DFT results

mBEEF gives Sc1 Sn1 Y1 (space group P4/nmm) an average volume per atom of 26.3 Å³/atom.

DFT (PBEsol) predicts that As1 Ti1 Zr1 (space group I4/mmm) (at 10 GPa) has an average volume per atom of 16.2 Å³/atom.

PET-OMAD-S (machine-learned potential) predicts that B1 Br1 O3 Sn2 (space group P321) has an average volume per atom of 19.0 Å³/atom.

In the lab, NiSi (Pnma) shows a volume of 12.10 Å³/atom (diffraction). DFT (LDA) predicts that orthorhombic nickel monosilicide (space group Pnma) has an average volume per atom of 11.6 Å³/atom.

DFT (LDA) gives Mg1 P2 (space group Pna21) an average volume per atom of 22.3 Å³/atom.

MACE-MPA-0 (machine-learned potential) predicts that As1 Ca2 Cu2 P1 (space group P-6m2) (+1.6% uniaxial strain along [1-100]) has an average volume per atom of 19.6 Å³/atom.

DFT (r2SCAN) gives Co1 Fe2 Ni3 (space group P2/m) an average volume per atom of 11.0 Å³/atom.

PBEsol+D3 gives K2 O4 Si1 Sr1 (space group I-42m) an average volume per atom of 16.0 Å³/atom.

DFT (r2SCAN) gives Al5 As5 Bi2 In2 (space group R3m) an average volume per atom of 26.9 Å³/atom.

DFT (LDA) gives RbCd4P2As (space group R-3m) (+0.5% biaxial strain in the (0001) plane) an average volume per atom of 24.4 Å³/atom.

revTPSS gives Cu1 Li1 S1 (space group P-6m2) an average volume per atom of 15.5 Å³/atom.

Measurements on TiNBr (Pmmn) find a volume of 18.26 Å³/atom (diffraction). r2SCAN+D3(BJ) predicts that TiNBr (titanium nitride bromide) (space group R-3m) has an average volume per atom of 16.1 Å³/atom.

MS0 predicts that La2 Ni1 (space group I4/mcm) has an average volume per atom of 26.2 Å³/atom.

PET-OMat-S (machine-learned potential) predicts that monoclinic copper germanium sulfide (space group Cc) (-0.75% biaxial strain in the (001) plane) has an average volume per atom of 18.6 Å³/atom.

HSE12s predicts that Al5 As1 N4 (space group I-4m2) has an average volume per atom of 12.1 Å³/atom.

HSEsol+SOC predicts that Mg1 Te2 Zn1 (space group I-42d) (+1% biaxial strain in the (110) plane) has an average volume per atom of 30.8 Å³/atom.

Measurements on CuInS2 (I-42d) find a volume of 21.20 Å³/atom (diffraction). r2SCAN+D3(BJ)-ATM predicts that chalcopyrite CuInS2 (space group I-42d) has an average volume per atom of 21.0 Å³/atom.

TPSS predicts that Pt5Au (space group P4/mmm) has an average volume per atom of 15.7 Å³/atom.

SevenNet-l3i5 (machine-learned potential) predicts that BeTe (beryllium telluride) (space group P42/mnm) (+2% uniaxial strain along [110]) has an average volume per atom of 24.0 Å³/atom.

SevenNet-l3i5 (machine-learned potential) gives Mn1 Si1 Y1 (space group P4/nmm) an average volume per atom of 18.4 Å³/atom.

When MgGeO3 (C2/c) is measured, the volume is 10.88 Å³/atom (293 K, diffraction). mBEEF predicts that post-perovskite MgGeO3 (space group Cmcm) has an average volume per atom of 9.1 Å³/atom.

MACE-MPA-0 (machine-learned potential) gives La3 Mg2 O2 Sc1 Zr2 (space group Fmmm) an average volume per atom of 22.5 Å³/atom.

r2SCAN+SOC gives Ag2 Mg1 Se4 Si1 (space group I-42m) (+3% uniaxial strain along [001]) an average volume per atom of 25.3 Å³/atom.

DFT (LDA) predicts that Fe2 Na1 S4 Tl1 (space group Cm) (remark: not the ground state; doubtful) has an average volume per atom of 19.0 Å³/atom.

DFT (r2SCAN) predicts that Co1 Mn2 Zn1 (space group P4mm) (-0.75% biaxial strain in the (100) plane) has an average volume per atom of 13.4 Å³/atom.

hybrid DFT (HSE06) gives ZrPdNiGa (space group F-43m) an average volume per atom of 15.3 Å³/atom.

DFT (r2SCAN) predicts that Ag1 Ge1 In1 Se4 (space group I-4) (+1% uniaxial strain along [001]) has an average volume per atom of 26.8 Å³/atom.

DFT (r2SCAN) predicts that Br1 Cl1 Fr1 (space group C2/m) has an average volume per atom of 43.9 Å³/atom.

Measurements on BaPbO3 (C2/m) find a volume of 15.47 Å³/atom (diffraction). DFT (r2SCAN) gives cubic BaPbO3 (space group Pm-3m) an average volume per atom of 15.8 Å³/atom.

TM predicts that F6 Ga1 V1 (space group R-3) (+1.5% biaxial strain in the (0001) plane) has an average volume per atom of 11.8 Å³/atom.

hybrid DFT (HSE06) gives Mg1 Zr3 (space group Pmmm) an average volume per atom of 23.0 Å³/atom.

In the lab, unstrained GaSe (P63/mmc) shows a volume of 24.13 Å³/atom (diffraction). HSE06+D3 gives 3R-gallium selenide (-2% uniaxial strain along [1-100]) an average volume per atom of 24.8 Å³/atom.